First-principles data

Q: What does BEEF-vdW give for dinickel boride (Ni₂B) (I4/mmm)?
A: The volume is 9.7 Å³/atom.
Experiment gives Ni2B (I4/mcm) a volume of 8.82 Å³/atom (diffraction).

Task: estimate the MACE-MPA-0 (machine-learned potential) result for CaTi₂WO₈ (C2/m).
Answer: volume 12.8 Å³/atom

Task: estimate the PBEsol result for Cs₂AgNbS₄ (Fddd).
Answer: volume 31.4 Å³/atom
Experiment gives it a volume of 32.21 Å³/atom (diffraction).

Q: What does r2SCAN+rVV10 give for Ge2ZnO2BrCl (P-1)?
A: The volume is 18.1 Å³/atom.

Q: What does PBEsol give for Sr2SH2 (P-3m1)?
A: The volume is 20.4 Å³/atom.

Task: estimate the r2SCAN result for YScN₂ (I4₁/amd).
Answer: volume 13.1 Å³/atom

Q: What does PBEsol give for CdInAsS (R3m)?
A: The volume is 26.5 Å³/atom.

Q: What does LDA give for Hf₂Zr₂MoWIr₂ (P-4m2)?
A: The volume is 16.9 Å³/atom.

Q: What does HSE06 give for Ag₂HgSiS₃Se (Cm)?
A: The volume is 23.4 Å³/atom.

Q: What does r2SCAN give for La₂PbGe₂ (P4/mbm)?
A: The volume is 27.3 Å³/atom.

Task: estimate the r2SCAN result for strontium thioaluminate (SrAl₂S₄) (I422).
Answer: volume 23.6 Å³/atom

Q: What does r2SCAN give for Ca₄BiSb₃O₁₄ (C2/m)?
A: The volume is 13.1 Å³/atom.

Task: estimate the r2SCAN result for perovskite yttrium scandate.
Answer: volume 12.2 Å³/atom

Q: What does EAM (force field) give for TaAu₅ (C2/m) (remark: doubtful: it relaxed to a cell whose proportions differ from the given one's by over 8%)?
A: The volume is 17.4 Å³/atom.

Q: What does PBEsol give for Cd₂SnSeS₃ (P1)?
A: The volume is 25.5 Å³/atom.

Q: What does PET-MAD-S 1.6 (machine-learned potential) give for Sr₃Pd₆Sn₃AsP₂ (Fmm2)?
A: The volume is 21.2 Å³/atom.

Q: What does TM give for MgLaCd (Cmcm)?
A: The volume is 25.6 Å³/atom.

Task: estimate the PET-OMat-S (machine-learned potential) result for Ag₂CuSn (Pmmn).
Answer: volume 17.9 Å³/atom

Q: What does r2SCAN+D3(BJ) give for InAl3Ga2Se5S (Cm)?
A: The volume is 24.9 Å³/atom.

Task: estimate the CHGNet 0.3.0 (machine-learned potential) result for K2Ni3S4 (Fddd).
Answer: volume 21.3 Å³/atom
Experimentally, it has a volume of 20.80 Å³/atom (diffraction).

Q: What does PET-OMat-S (machine-learned potential) give for CaInN (P4/nmm)?
A: The volume is 18.7 Å³/atom.

Q: What does PBEsol give for TmCo₂Ge₂ (I4/mmm)?
A: The volume is 15.2 Å³/atom.

Task: estimate the PBEsol result for Sc6Bi2Se11S (Pm).
Answer: volume 23.1 Å³/atom

Q: What does r2SCAN give for BaAu₃Ge (I4mm)?
A: The volume is 23.5 Å³/atom.

Q: What does PBEsol give for LaLu₅Nb₂O₁₄ (C2/m)?
A: The volume is 12.7 Å³/atom.

Task: estimate the r2SCAN result for TiPtCuAl (F-43m).
Answer: volume 14.3 Å³/atom

Q: What does r2SCAN+D3(BJ) give for Cs₂SnBrI₃ (Immm)?
A: The volume is 48.9 Å³/atom.

Task: estimate the r2SCAN result for Pd₇CuAs₂ (I4/mmm).
Answer: volume 15.7 Å³/atom

Q: What does PBEsol give for Ce₂U₂B₃C₅ (Pmm2)?
A: The volume is 11.9 Å³/atom.

Task: estimate the PBEsol result for Zn2Ga3AlIn2 (C2/m).
Answer: volume 18.6 Å³/atom

Q: What does r2SCAN give for BaHo₂PdO₅ (P4/mbm)?
A: The volume is 13.8 Å³/atom.
Experimentally, it has a volume of 13.84 Å³/atom (diffraction).

Q: What does rev-vdW-DF2 give for SnGeZrF8 (Cm)?
A: The volume is 16.6 Å³/atom.